Simulation summary

r2SCAN predicts that Hf3Rh (I-42m, #121) has a magnetic moment of 0.00 μB per atom.
r2SCAN+rVV10 gives Y3As2Te (P-3m1, #164) an atomic volume of 25.9 Å³/atom.
strained cells' stresses (r2SCAN) predicts that Mg2BN2Br (C2/c) has a longitudinal (P-wave) modulus fed into AMSET of 116 GPa.
r2SCAN gives Ta4Ru (I4/m) an E_f of -0.26 eV per atom.
HSE06 gives CrP2O7 (P21, #4) (temperature: 300) (remark: without scattering by spins) a HSE06 BTE lattice thermal conductivity κL in the best-conducting direction at 300 K of 6.31 W m-1 K-1, a directionally averaged lattice thermal conductivity κL of the isotopically pure crystal at 300 K from the HSE06 phonon BTE of 4.70 W m-1 K-1, a BTE-calculated a-axis lattice thermal conductivity κL at T = 300 K at the HSE06 level of 6.26 W m-1 K-1, a phononic thermal conductivity κph parallel to the crystallographic b axis at 300 K from the BTE at the HSE06 level of 4.17 W m-1 K-1 and a lattice part of the thermal conductivity parallel to c at 300 K (Boltzmann transport theory, HSE06 hybrid DFT) of 4.02 W m-1 K-1.
r2SCAN+rVV10 predicts that the (012) surface of SnS2 (P21/c) (remark: perhaps lowered by a distortion) has an E_surf of 0.21 J m⁻².
r2SCAN+rVV10 gives Mg2ZnSe2S (Cmc21, #36) a bulk modulus B of 59 GPa.
r2SCAN predicts that antiperovskite Li3OBr has an atomic volume of 12.4 Å³/atom. Experimentally, it has a volume of 13.35 Å³/atom (diffraction).